- B$_2$NP (P$\bar{4}$m2): HSE06 (remark: without LO-TO splitting) top zone-centre optical mode 1015 cm⁻¹
- Ta2NbSi (Ama2), +0.5% biaxial strain in the (010) plane: PET-MAD-S 1.6 (machine-learned potential) mean atomic volume 17 Å³ per atom
- wurtzite CdS (P6$_3$mc), uniaxially strained by -1.5% along [1$\bar{1}$00]: PBEsol E$_{strained}$ − E$_{unstrained}$ 0.931 meV per atom, longitudinal stress in uniaxial tension (+) or compression (−) -0.728 GPa
- MgSi (Pnma): r²SCAN electron-phonon resistivity at 300 K 43 μΩ·cm
- Ni6InSb (P-6m2): LDA DOS within ~0.2 eV of E$_F$ 0.683 states/eV per atom
- hexagonal MgB$_2$: RPA@r²SCAN E$_f$ -0.2 eV/atom [experiment: formation enthalpy -55.66 kJ/mol, or -0.1923 eV/atom (calorimetry)]
- Al$_2$CaTe$_4$ (I422): AM05 (remark: doubtful: it includes the strain energy of another functional's geometry) E$_f$ -0.7 eV/atom
- Pt$_2$Mo$_2$Se$_7$Te (P3m1), in the Zr$_2$Pt$_2$Se$_7$Te lattice: LDA DOS within ~0.4 eV of E$_F$ 0.690 states/eV per atom, maximum local spin moment 0.000 μ_B
- hexagonal diamond Si (P63/mmc), +1% biaxial strain in the (11-20) plane: CAM-B3LYP calculated minimum direct band gap 4.463 eV, E$_{strained}$ − E$_{unstrained}$ 2.756 meV per atom, average in-plane normal stress (+ tensile, − compressive) 2.377 GPa [experiment: unstrained Si (Fd-3m): smallest direct gap 3.48 eV]
- MgTi$_2$ (I4/mmm): PBEsol mean atomic volume 18 Å³ per atom
- ZnV$_2$N (P6$_3$/mmc): revTPSS DOS within ~0.2 eV of E$_F$ 0.658 states/eV per atom
- K2LiF3 (C2/c): PBEsol+D3(BJ) mean atomic volume 15 Å³ per atom
- InFeSc (I4mm): PBEsol DOS within ~0.4 eV of E$_F$ 0.847 states/eV per atom, spin polarization around the Fermi energy -47.69 %, maximum local spin moment 1.597 μ_B
- MoRbSeO$_6$ (P312), [11$\bar{2}$0] axis strained by +3%, remaining dimensions unchanged: PBEsol+DMFT maximum dynamically screened moment of a d shell in the paramagnetic state 0.171 μ_B, maximum instantaneous local moment of a d shell 1.580 μ_B, quasiparticle mass renormalisation 1.176
- Hg$_3$Mg$_4$O$_7$ (I4/mmm): PET-OMAD-S (machine-learned potential) (remark: without LO-TO splitting) top zone-centre optical mode 629 cm⁻¹
- Ag$_3$Ni$_2$ (R$\bar{3}$m): LDA (remark: doubtful: it includes the strain energy of another functional's geometry) E$_f$ 0.3 eV/atom
- LaInTe$_2$ (R3m): PBEsol orientationally averaged effective hole mass (harmonic average) 0.231 m_0, Voigt–Reuss–Hill shear modulus 12.96 GPa, E$_{VRH}$ 34.03 GPa, elastic modulus C$_{11}$ 43.01 GPa, elastic modulus C$_{12}$ 19.90 GPa
- Sc2MnCo2Sn (P-3m1): MACE-MPA-0 (machine-learned potential) E$_f$ -0.3 eV/atom
- Zn$_2$Cd$_2$SSe$_3$ (Amm2): LDA (remark: doubtful: it includes the strain energy of another functional's geometry) E$_f$ -0.6 eV/atom
- PbAuAs (P3m1): r²SCAN mean atomic volume 24 Å³ per atom
- CaP (P$\bar{6}$m2): PBEsol lowest zone-centre optic mode frequency (negative when imaginary) 183.9 cm⁻¹, lattice thermal conductivity at 300 K, averaged over x, y and z 7.518 W/m-K, in-plane (⊥ c) lattice thermal conductivity at 300 K 8.126 W/m-K, lattice thermal conductivity κ$_L$ along c at 300 K 6.303 W/m-K, average lattice thermal conductivity of the isotopically pure crystal at 300 K 7.647 W/m-K
- PbGeSi (C2/m): HSE12+SOC calculated bandgap energy 0.0 eV
- HfTeS4 (C2/m): rVV10 orientationally averaged effective hole mass (harmonic average) 0.242 m_0, Voigt–Reuss–Hill shear modulus 23.21 GPa, E$_{VRH}$ 57.41 GPa, polycrystalline Poisson's ratio ν (Hill average) 0.237
- GdHBr$_2$ (P6$_3$/mmc): HSE06+D3(BJ) (remark: without LO-TO splitting) top zone-centre optical mode 1164 cm⁻¹